formula & symmetry & experiment & theory & mean atomic volume [Å^3/atom] \\
\hline
cubic HoCu4Cd & F-43m & volume 15.75 Å³/atom (diffraction) & DFT (r2SCAN) & 15.0 \\
tetragonal Hg4CdSe5 & I-4m2 & - & r2SCAN+rVV10 & 28.9 \\
tetragonal Zr4ZnGa & I422 & - & DFT (r2SCAN) & 20.1 \\
rhombohedral Sr3(BO3)2 & R-3c & volume 13.48 Å³/atom (diffraction) & DFT (r2SCAN) & 13.5 \\